compound; symmetry; case; theory; result; observed
MoCo2B4; Immm; -2% uniaxial strain along [001]; PET-OMat-S (machine-learned potential); volume 8 Å³ per atom; unstrained MoCo2B4 (Immm): volume = 8.34 Å³/atom (diffraction)
ordered TaS0.5Se1.5; P3m1; -; HSE03; computed band gap 0.0 eV; -
Pd-Ni compound Pd3Ni5; Pm; biaxial ε∥ = +2.4%, (001) plane; SevenNet-0 (machine-learned potential); volume 13 Å³ per atom; -
Ba3P2SZn; P4/mmm; -; PBE; lowest optical phonon at the zone centre (negative if imaginary) 31.88 cm⁻¹; -
InAuS3; Cc; +1.5% biaxial strain in the (001) plane; HSE06@PBE; computed band gap 2.0 eV; -
O8SiSn6; P6_3mc; -; MACE-MPA-0 (machine-learned potential); volume 19 Å³ per atom; volume = 18.77 Å³/atom (diffraction)
cadmium gallium phosphide CdGa5P4; R3m; -; LDA; energy of formation -0.2 eV per atom; -
SSeTeZn3; P3m1; biaxial ε∥ = -3%, (11-20) plane; vdW-DF-cx; computed band gap 0.5 eV; -